Calculations on TaPt2S3Se3 in P3m1 (-2.4% axial strain along [1-100] at fixed cross-section) with r2SCAN+D3(BJ) yield a density of electronic states g(E) within roughly 0.2 eV on either side of the Fermi level of 0.231 states/eV per atom, a strain energy per atom of 6.141 meV per atom and a σ_uniaxial (tensile > 0) of -4.083 GPa.

With HSE12s, we obtain for Mo2O3 in R-3c (+1.5% uniaxial strain along [11-20]) a density of electronic states g(E) within roughly 0.2 eV on either side of the Fermi level of 0.112 states/eV per atom.

With MS-B86bl, we obtain for HfZrMoCo in P4mm (at the lattice parameters of HfZrMoRh) a density of electronic states g(E) within roughly 0.2 eV on either side of the Fermi level of 0.895 states/eV per atom, a Fermi velocity averaged over the Fermi surface of 3.731 10⁵ m/s, a spin polarisation near the Fermi level of -2.87 % and a highest spin moment of any atom of 1.214 μB.

With r2SCAN+rVV10, we obtain for Hf2VSe4Te2 in P3m1 (on the lattice of Hf2SnSe4Te2) a density of electronic states g(E) within roughly 0.2 eV on either side of the Fermi level of 0.268 states/eV per atom, a spin polarisation near the Fermi level of 70.96 % and a highest spin moment of any atom of 1.667 μB.

Calculations on MgScCuPt in P4mm with PBEsol yield a density of electronic states g(E) within roughly 0.2 eV on either side of the Fermi level of 0.510 states/eV per atom, an isotropically averaged Drude plasma energy of 5.963 eV, an unscreened plasma energy in the basal plane of 5.820 eV, a Drude ħω_p (c-axis component) of 6.240 eV, a product of resistivity and electron mean free path, averaged over directions of 9.697 10⁻¹⁶ Ω m² and a bulk resistivity × MFP, basal plane of 10.46 10⁻¹⁶ Ω m².

With rMGGAC, we obtain for iron digermanide in I4/mcm a density of electronic states g(E) within roughly 0.2 eV on either side of the Fermi level of 0.351 states/eV per atom, a spin polarisation near the Fermi level of -0.36 % and a highest spin moment of any atom of 2.176 μB. In the lab, it shows an ordered moment of 1.2 μB (tetragonal Al2Cu type, for Fe).

With WC, we obtain for FePdNi4 in F-43m a density of electronic states g(E) within roughly 0.2 eV on either side of the Fermi level of 1.161 states/eV per atom, a spin polarisation near the Fermi level of -42.32 % and a highest spin moment of any atom of 3.085 μB.

With PBEsol, we obtain for RuCo2Ag in P3m1 (pressurized to 9 GPa) a density of electronic states g(E) within roughly 0.2 eV on either side of the Fermi level of 0.877 states/eV per atom, a Fermi velocity averaged over the Fermi surface of 3.339 10⁵ m/s, a spin polarisation near the Fermi level of -3.29 % and a highest spin moment of any atom of 1.680 μB.